Calculated properties

Measurements on bulk Hf3N4 (I-43d) find a band gap of 2.05 eV (soft X-ray absorption and emission spectroscopy). At the HSE06 level, a (10$\bar{1}$1)-oriented surface of Hf$_3$N$_4$ (trihafnium tetranitride) (R$\bar{3}$m, #166) (14.6 Å film) shows a theoretical min. direct gap of 2.604 eV.
According to HSE06, substitutional Si on the Ga site in Ca$_3$Ir$_2$Ga (R$\bar{3}$c, #167) (1 in 4) has a substitutional energy of -0.65 eV.
At the LDA level, AgBS$_2$ (I$\bar{4}$2d, #122) shows a V/N of 15.3 A^3/atom.
At the PET-OMAD-S (machine-learned potential) level, substitutional In on the Sn site in LaIrSn (P31m, #157) (1 in 9) shows a substitutional energy of 0.45 eV.
At the GGA-PBEsol level, Zr$_5$TiNbBi (Amm2, #38) shows a compression modulus of 105 GPa.
According to HSE06, a (110)-oriented HfPd$_2$Ag surface (P4/mmm, #123) (7.2 Å film) has a theoretical energy gap of 0.00 eV.
According to PBEsol+DMFT, substitutional Sc on the Y site in Y$_2$MnIr$_4$Si$_3$ (P$\bar{4}$m2, #115) (1 in 8) (remark: not the ground state) has a largest persistent d-electron local moment in the paramagnet of 3.172 μB and a largest instantaneous d-electron local moment of 3.424 μB.
According to GGA-PBEsol, CePt$_2$RhB (P4/mmm, #123) has a largest local magnetic moment (spin contribution) of 0.573 μB and a CeRh$_3$B–CePt$_3$B mixing energy (Pm$\bar{3}$m endmembers as reference) of 14.73 meV per atom.
According to r²SCAN, Ca$_4$Zn$_3$Sn (R$\bar{3}$m, #166) has an a-axis length of 5.227 Å, a unit cell dimension c of 25.80 Å, a crystallographic density D$_x$ of 3.878 g/cm³, a mean nearest-neighbor separation of 3.134 Å and a minimum atomic pair distance r$_{min}$ of 3.087 Å.
At the r²SCAN+SOC level, Rh substituting for Zr in rock-salt ZrN (Fm-3m) (1 in 16) shows an electronic DOS in a window of about ±0.4 eV centered on the Fermi energy of 0.303 states/eV per atom.
At the r²SCAN-L level, Tl substituting for Al (11-fold site) in δ-Pd2Al3 (P-3m1) (1 in 27) (remark: doubtful: it includes the strain energy of another functional's geometry) shows a substitutional energy of 1.69 eV.
According to GGA-PBEsol, the (010) surface of In3GaN2As2 (Cm) (7.7 Å film) has an EA of 4.38 eV.
According to r²SCAN, a neutral Sc-on-Hf antisite in Sc$_3$HfCu$_2$ (P4/mmm, #123) (24-atom cell) has an electronic DOS in a window of about ±0.4 eV centered on the Fermi energy of 0.936 states/eV per atom.
According to HSE06, a (100)-oriented TiRhSi surface (Pnma, #62) (9.3 Å film) has a theoretical energy gap of 0.00 eV.
At the r²SCAN level, a neutral N vacancy (next to 3 Y and 3 Zr) in Y2Zr2N3 (P-1) (35-atom cell) shows a mean outward NN displacement Δr around the defect of 0.081 Å and a maximum host-atom displacement of 0.109 Å.
According to r²SCAN, a neutral vacancy on the Mn sublattice in MnO$_2$ (manganese(IV) oxide) (Pnnm, #58) (24-atom cell) has an electronic DOS in a window of about ±0.4 eV centered on the Fermi energy of 0.432 states/eV per atom, an electron spin polarization in an energy window around E$_F$ of -19.57 %, a total spin magnetic moment of the cell of 4.057 μB and a largest local magnetic moment (spin contribution) of 2.568 μB.